DFT results

GaAl2AsSb2 [#44], at a pressure of 3 GPa by PET-OMat-S (machine-learned potential) => cell volume per atom 27 Å3/atom
ordered Li2TiSi0.5Ge0.5O5 [#115] by mBJ => calculated bandgap 4.8 eV
Na2RbBiI6 [#225] by DFT (PBEsol) => calculated bandgap 2.5 eV
ordered Sn0.1Si0.4Ge0.5 [#82], uniaxial [001] strain of +1.6%, laterally clamped by r2SCAN meta-GGA => avg. NN distance r_NN 2.435 angstrom, shortest Si–X distance (X in the first shell) 2.411 angstrom, longest Si–X distance (X = first-shell neighbor) 2.435 angstrom
MnCoFe2 [#12], [100], [010] shear strain component = +1.12% by DFT-LDA => near-Fermi-level density of states (DOS, window half-width ≈ 0.2 eV) 1.685 states/eV per atom, average Fermi velocity 2.746 10⁵ m/s, maximum site-projected spin moment 0.000 μB
CsLuTi2O6 [#38] by PBEsol+U => direction-averaged hole mass m_h (harmonic mean) 1.493 m0
Na2TlIn [#216] by MS2 (remark: doubtful: it includes the strain energy of another functional's geometry) => formation enthalpy -0.1 eV atom⁻¹
CsRbHfCl6 [F-43m] by SevenNet-l3i5 (machine-learned potential) => bulk modulus B_0 10 GPa
InSc5N5Sb [#156] by rVV10 => elastic stiffness constant C33 144.2 GPa, elastic stiffness constant C44 38.05 GPa
WC-type MoP, -1.6% isotropic strain within the (0001) plane by DFT-LDA => cell volume per atom 14 Å3/atom [measured: unstrained MoP (P-6m2): volume = 14.35 Å³/atom (diffraction)]
ordered Cd0.5Zn0.5Se0.5Te0.5 [#160], +1.6% isotropic strain within the (0001) plane by revPBE+D3(BJ) (remark: without LO-TO splitting) => maximum zone-center phonon frequency (no LO-TO splitting) 210 cm^-1
SrHfTe6, sheet by DFT (PBEsol) => near-Fermi-level density of states (DOS, window half-width ≈ 0.2 eV) 0.360 states/eV per atom